First-principles data

Crystal; Symmetry; System; experiment; Functional; Remark; Result
ordered Si0.5Ge0.25Sn0.25(11-20) surface; P3m1; 8.2-Å-thick slab passivated with hydrogen; -; r2SCAN meta-GGA; -; electron affinity (EA) 3.28 eV
Ta4InTe4Se4(001) surface; F-43m; t_film = 11.2 Å; -; DFT (PBE); -; surface energy 0.18 J/m²
Ni3Cu2Al5; P4/mmm; (110) surface, 8.3 Å film; -; WC; -; density of states N(E) averaged over approximately EF ± 0.2 eV 0.395 states/eV per atom
AuAg; P-6m2; -; -; DFT (PBE); doubtful; density of states N(E) averaged over approximately EF ± 0.4 eV 0.316 states/eV per atom
TiSb2 (titanium diantimonide); -; (101) slab, ca. 11 Å thick; -; DFT (PBEsol); -; electron work function 4.26 eV
PtNiGe2(010) surface; P21/m; t_film = 5.4 Å; -; DFT (PBEsol); -; "mean nearest-neighbor separation 2.357 angstrom; slab thickness d between the centres of the outermost atoms 3.570 angstrom; minimum atomic pair distance r_min 2.295 angstrom"
TaSiC2; P3m1; V substituting for Si (site 3 of 3), 1 in 9; -; DFT (PBEsol); -; density of states N(E) averaged over approximately EF ± 0.4 eV 0.316 states/eV per atom
Ir3Rh; C2/m; -; -; DFT (PBE); -; "density of states N(E) averaged over approximately EF ± 0.2 eV 0.970 states/eV per atom; mean Fermi velocity ⟨vF⟩ 5.680 10⁵ m/s"
ordered AlP0.5Sb0.5; Cm; -; -; PBE0@PBE; -; calculated VBM–CBM gap 1.74 eV
PbGe7; Pmm2; Sb substituting for Ge (site 4 of 5), 1 in 28; -; r2SCAN meta-GGA; -; density of states N(E) averaged over approximately EF ± 0.4 eV 0.132 states/eV per atom
cubic copper diselenide; -; neutral Cu-site vacancy, supercell of 24 atoms; -; DFT (PBEsol); -; density of states N(E) averaged over approximately EF ± 0.4 eV 0.597 states/eV per atom
HfSn3S8; P1; -; -; PBE+D3(BJ); -; "lattice constant a 3.645 angstrom; unit cell dimension b 6.354 angstrom; c lattice constant 12.19 angstrom"
RbF (rubidium fluoride); P63/mmc; neutral F-site vacancy, supercell of 32 atoms; -; DFT (PBE); -; "mean outward relaxation of the nearest neighbours around the defect 0.111 angstrom; maximum displacement of a host atom from its unrelaxed position 0.115 angstrom"
K2Ag2TiTe4; P42/mcm; -; -; SCAN; -; harmonic average of the effective mass of holes over crystal directions 0.421 m₀
HfSn2S5Se; P3m1; -; -; r²SCAN+D3(BJ); -; "calculated largest energy gap near the Fermi level 1.072 eV; calculated HOMO-LUMO gap 1.072 eV"
graphite (carbon); P63/mmc; isolated sheet, thickness of 3 layers; C (graphene, P63/mmc): work function 4.6 eV (monolayer); optB88-vdW; doubtful; electron work function 4.42 eV
Ga6As5Sb; P1; neutral Ga vacancy (site 6 of 6), 24-atom cell, from the pure elements; -; DFT (PBEsol); doubtful; E_f 2.43 eV
vacancy-ordered double perovskite cesium hexachlorotellurate(111) surface; Fm-3m; t_film = 18.7 Å; -; DFT (PBEsol); doubtful: it includes the strain energy of another functional's geometry; surface energy 0.07 J/m²
Sn3SeTe2(10-10) surface; P-3m1; t_film = 3.8 Å; -; DFT (PBEsol); -; electron work function 4.31 eV
HfTi5N6; C2/m; neutral interstitial H, supercell of 24 atoms; -; r2SCAN meta-GGA; -; density of states N(E) averaged over approximately EF ± 0.4 eV 0.375 states/eV per atom
Bi3SbTe6; Pm; -; -; HSE06@PBE; -; calculated minimum direct band gap 0.461 eV
1T-hafnium diselenide; P-3m1; isolated sheet, thickness of 2 layers; -; PBE0@PBE; -; ionization potential (IP) 6.24 eV
perovskite barium zirconium sulfide; -; -; -; r2SCAN meta-GGA; -; formation enthalpy -2.15 eV per atom
NiFe(100) surface; C2/m; t_film = 4.1 Å; -; SevenNet-0 (machine-learned potential); doubtful; surface energy 1.70 J/m²